Calculated properties

Compound	Symmetry	Method	Result	lab value
Rb2Te3	Cmc21	hybrid DFT (HSE06)	calculated Eg 1.13 eV	-
Ta2CrB2	P4/mbm	DFT (r2SCAN)	volumetric mass density 12.82 g/cm³; energy relative to competing phases -21 meV atom⁻¹; crystal binding energy relative to isolated atoms 7.08 eV atom⁻¹; DOS at the Fermi level 0.27 per eV per atom	-
Co3(P2O7)2	P21/c	r²SCAN+U	enthalpy of formation -2.03 eV atom⁻¹	-
cubic perovskite PbMoO3	-	DFT (r2SCAN)	average volume per atom 12.9 Å³ per atom	-
A-type yttrium oxide	P-3m1	r²SCAN+rVV10	average volume per atom 13.4 Å³ per atom	Y2O3 (Ia-3): volume 14.91 Å³/atom (diffraction)
MgMn2As2	P-4m2	DFT (r2SCAN)	average volume per atom 21.7 Å³ per atom	-
FeCoSb4	C2/m	DFT (PBE)	volumetric mass density 8.13 g/cm³; energy relative to competing phases 35 meV atom⁻¹; crystal binding energy relative to isolated atoms 3.54 eV atom⁻¹; DOS at the Fermi level 0.615 per eV per atom	-
Zn2Ti3O8	P4332	r²SCANh	enthalpy of formation -2.86 eV atom⁻¹	-